Formula & Space group & Case & Method & Result & experimental value \\
\hline
Zn$_2$GeTe$_4$ & I$\bar{4}$2m & uniaxial strain ∥ [100]: +1.5%, transverse dimensions constant & GGA-PBEsol & E$_{strain}$ 0.962 meV/atom; uniaxial tensile stress (negative in compression) 0.684 GPa & - \\
wolfram & Im$\bar{3}$m & - & spline MEAM (force field) & mean atomic volume 16.2 Å3/atom & volume = 15.85 Å³/atom (diffraction) \\
Sr$_3$CoO$_6$ & C2/m & - & DFT-LDA & near-Fermi-level density of states (DOS, window half-width ≈ 0.2 eV) 0.693 states/eV per atom; spin polarization near the Fermi level -99.09 %; largest single-site spin moment (m$_{max}$) 1.410 Bohr magnetons & - \\
In2AlNAs2 & P3m1 & - & r²SCAN & ΔH$_f$ -0.31 eV per atom & - \\
KIBr$_2$ & P6$_3$/mmc & - & GGA-PBEsol & mean atomic volume 48.2 Å3/atom & - \\
MgCdZn$_2$Te$_4$ & P$\bar{4}$2m & - & PET-MAD-S 1.6+D3(BJ) (machine-learned potential) & lowest Γ-point phonon frequency excluding acoustic modes (imaginary reported as negative) 47.33 cm⁻¹; mean κ$_{lat}$ (T = 300 K) 7.934 W/mK; lattice contribution to the thermal conductivity normal to the c axis at room temperature 8.213 W/mK; c-axis phonon thermal conductivity κ$_{ph}$ at room temperature 7.378 W/mK; directionally averaged lattice thermal conductivity at room temperature without isotope scattering 8.181 W/mK & - \\
antimony selenide bromide & P2$_1$/m & - & B3LYP & calculated bandgap energy 1.99 eV & SbSeBr (SbSI type, Pnma): band gap = 1.84 eV \\
tin(IV) oxide & Fddd & - & AM05 & mean atomic volume 14.4 Å3/atom & SnO2 (P42/mnm): volume = 11.91 Å³/atom (diffraction) \\
Sr$_2$NiCu & Amm2 & - & GGA-PBEsol & bulk resistivity at room temperature 17.3 μΩ cm & - \\
TaMoRhPt & Pmmm & - & DFT-LDA & ΔH$_f$ -0.50 eV per atom & - \\
CaAg$_2$As$_2$ & I4/mmm & - & r2SCAN+SOC & near-Fermi-level density of states (DOS, window half-width ≈ 0.2 eV) 0.370 states/eV per atom & - \\
lanthanum orthoantimonate & I4$_1$/a & - & MACE-MPA-0 (machine-learned potential) & compression modulus 116 GPa & - \\
SnCoGe & F$\bar{4}$3m & - & r²SCAN & ΔH$_f$ 0.05 eV per atom & - \\
In$_4$NP$_2$Sb & P3m1 & - & HSE & mean atomic volume 25.0 Å3/atom & - \\
Cu$_2$InGaSe$_2$S$_2$ & Fmm2 & -2.25% strain applied along the [010] axis & B1WC & calculated bandgap energy 1.06 eV & Cu2InGaSe2S2 (alloy, I-42d): band gap = 1.56 eV (nanostructure, 295 K, optical absorption) \\
ordered AlP$_{0.2}$Sb$_{0.8}$ & I$\bar{4}$ & (001) biaxial strain, ε = -1.2% & HSE & calculated smallest valence-to-conduction band gap at the same k-point 2.025 eV & - \\
zinc-blende cadmium(II) selenide & F$\bar{4}$3m & (111) biaxial strain, ε = -3% & r²SCAN & lattice constant a 6.074 angstrom; mass density 5.686 g cm⁻³; ⟨d$_{NN}$⟩ 2.629 angstrom; shortest Cd–X distance (X in the first shell) 2.629 angstrom; longest Cd bond length in the first coordination shell 2.640 angstrom; strain along the (111) plane normal 2.735 % & unstrained CdSe (sphalerite, F-43m): a = 6.05 Å (298 K), density = 5.674 g/cm³ \\
CdHg$_2$ZnTe$_4$ & I$\bar{4}$ & - & r²SCAN & m$_h$* (harmonic average over directions) 0.093 mₑ & - \\
Ta3MoW4 & P4/mmm & - & GGA-PBEsol & mean atomic volume 16.3 Å3/atom & - \\
Hf$_2$GeN & P6$_3$/mmc & (0001) biaxial strain, ε = +1.2% & WC & near-Fermi-level density of states (DOS, window half-width ≈ 0.2 eV) 0.380 states/eV per atom & - \\
SrRuIrSe6 & P312 & - & r²SCAN & compression modulus 67 GPa & - \\
AuPd & P-6m2 & - & HSE12 & near-Fermi-level density of states (DOS, window half-width ≈ 0.2 eV) 0.372 states/eV per atom; Fermi velocity averaged over the Fermi surface 7.330 10⁵ m/s & - \\
Ca$_2$RuPtO$_6$ & C2/m & - & GGA-PBEsol & near-Fermi-level density of states (DOS, window half-width ≈ 0.4 eV) 0.354 states/eV per atom; spin polarization near the Fermi level -1.58 %; largest single-site spin moment (m$_{max}$) 1.024 Bohr magnetons; mixing energy relative to CaPtO$_3$ and CaRuO$_3$ in the Cmcm structure 5.403 meV/atom & - \\
TiCu$_3$Ga$_4$ & P4/mmm & - & SevenNet-l3i5 (machine-learned potential) & mean atomic volume 14.5 Å3/atom & - \\